DFT results

Cl1 Cs3 O4 S1 (No. 215)
functional: r2SCAN
volume: 28 Å³/atom

SnSTe (I212121)
functional: SevenNet-l3i5+D3(BJ) (machine-learned potential)
remark: doubtful: it relaxed to a cell whose proportions differ from the given one's by over 8%
volume: 33 Å³/atom

Ga2 Se2 Te1 (No. 71)
functional: r2SCAN+SOC
volume: 25 Å³/atom
experiment: Ga2 Se2 Te1 (I41md): volume = 28.26 Å³/atom (diffraction)

Ge1 Mo1 Si1 (No. 22)
functional: r2SCAN
volume: 14 Å³/atom

magnesium gold gallium selenide Mg2AuGaSe4 (No. 121), under 2 GPa
functional: HSE06
volume: 25 Å³/atom

palladium monosilicide (No. 129)
functional: PET-OMat-S (machine-learned potential)
volume: 14 Å³/atom
experiment: PdSi (Pnma): volume = 14.65 Å³/atom (diffraction)

zinc blende cadmium telluride (No. 216), +1.6% axial strain in the [110] direction
functional: PBEsol+D3
volume: 34 Å³/atom
experiment: unstrained CdTe (F-43m): volume = 34.01 Å³/atom (diffraction)

NbAgCo3Ni (R3m)
functional: r2SCAN
volume: 13 Å³/atom

Ru2Ni intermetallic (No. 15)
functional: r2SCAN
volume: 13 Å³/atom

Ruddlesden-Popper Ba2ZrO4 (I4/mmm), +1% uniaxial strain along [100]
functional: r2SCAN
volume: 17 Å³/atom
experiment: unstrained Ba2ZrO4 (I4/mmm): volume = 17.16 Å³/atom (diffraction)

Y2ZnIn intermetallic (No. 225)
functional: LDA
volume: 23 Å³/atom

SiSn (P-6m2)
functional: PBEsol
volume: 27 Å³/atom

CaAl2P2 (R-3m)
functional: rSCAN
volume: 21 Å³/atom

Ge1 Si5 (No. 44), +1% axial strain in the [001] direction
functional: r2SCAN
volume: 21 Å³/atom

Ti2Al intermetallic (No. 140)
functional: r2SCAN+rVV10
volume: 17 Å³/atom

As1 Ga4 Sb3 (No. 121)
functional: r2SCAN
volume: 27 Å³/atom

In2S2BrI (Cm)
functional: SCAN+rVV10
volume: 30 Å³/atom

silver gallium germanide AgGa2Ge (No. 123)
functional: r2SCAN
remark: doubtful: it relaxed to a cell whose proportions differ from the given one's by over 8%
volume: 18 Å³/atom

Al3BP3As (Pmm2), +1% biaxial strain in the (001) plane
functional: PBEsol
volume: 19 Å³/atom

HfVTi2N4 (Pmmm)
functional: r2SCAN
volume: 10 Å³/atom

Ca4BiS2I (I4/mmm)
functional: r2SCAN
volume: 29 Å³/atom

As2 Bi1 H3 Sr3 Zn3 (No. 146), under 5 GPa
functional: r2SCAN
volume: 18 Å³/atom

alpha-Al4SiC4, +1.5% axial strain in the [11-20] direction
functional: r2SCAN
volume: 11 Å³/atom
experiment: unstrained Al4SiC4 (P63mc): volume = 11.20 Å³/atom (298 K, diffraction)

HfRhP (P-62m)
functional: PBEsol
volume: 15 Å³/atom

Si1 W1 (No. 129)
functional: optB88-vdW
volume: 14 Å³/atom

Mg4PdTl intermetallic (No. 97)
functional: HSE06
volume: 21 Å³/atom

Au1 I1 S1 (No. 2)
functional: PET-MAD-S 1.6+D3(BJ) (machine-learned potential)
volume: 29 Å³/atom

indium gallium selenide InGaSe2 (No. 156), under 0.5 GPa
functional: PBEsol+D3(BJ)
volume: 25 Å³/atom

NiSn intermetallic (No. 194)
functional: PET-MAD-S 1.6 (machine-learned potential)
volume: 17 Å³/atom
experiment: volume = 18.18 Å³/atom (diffraction)

wurtzite cadmium oxide (No. 186), (10-10) biaxial strain, ε = +1.5%
functional: LDA
volume: 16 Å³/atom
experiment: unstrained CdO (Fm-3m): volume = 12.94 Å³/atom (diffraction)

wolframite-type nickel tungstate, (100) biaxial strain, ε = -1.5%
functional: PBEsol
remark: not the ground state
volume: 10 Å³/atom
experiment: unstrained NiWO4 (P2/c): volume = 10.65 Å³/atom (diffraction)

In2Al5P3Sb4 (R3m)
functional: r2SCAN
volume: 27 Å³/atom